First-principles data

formula & symmetry & system & functional & remark & result & experiment \\
\hline
tetragonal BaTiO3 & P4mm & +1.2% biaxial strain in the (110) plane & PBEsol & - & average electron effective mass 0.64 m0 & BaTiO3 (P4mm): electron mass = 6.5 m_e (n-type) \\
Ga3Zn & Pm-3m, cubic & - & PET-OMat-S (machine-learned potential) & without LO-TO splitting & ω_max(Γ) 130 cm^-1 & - \\
ordered Sn1.5Ge0.5SiN4 & Pm, monoclinic & (001) biaxial strain, ε = -1.5% & PBEsol & - & maximum first-shell bond length around tin 2.088 Å; strain component in the direction normal to (001) 1.206 % & - \\
B1 aluminium nitride & - & - & AM05 & - & E − EWZ 59.78 meV/atom & - \\
SnSSe & R3m, rhombohedral & - & optB88-vdW & - & formation energy from the elements -0.14 eV per atom & - \\
elemental ruthenium & Fm-3m, cubic & - & r2SCAN+rVV10 & - & volume 13.5 Å3/atom & Ru (P63/mmc): volume = 13.55 Å³/atom (diffraction) \\
Co2PtRuSi4 & Pm & - & PET-OMat-S (machine-learned potential) & without LO-TO splitting & ω_max(Γ) 420 cm^-1 & - \\
CoNiGeSi & Pmm2 & - & LDA & - & volume 11.6 Å3/atom & - \\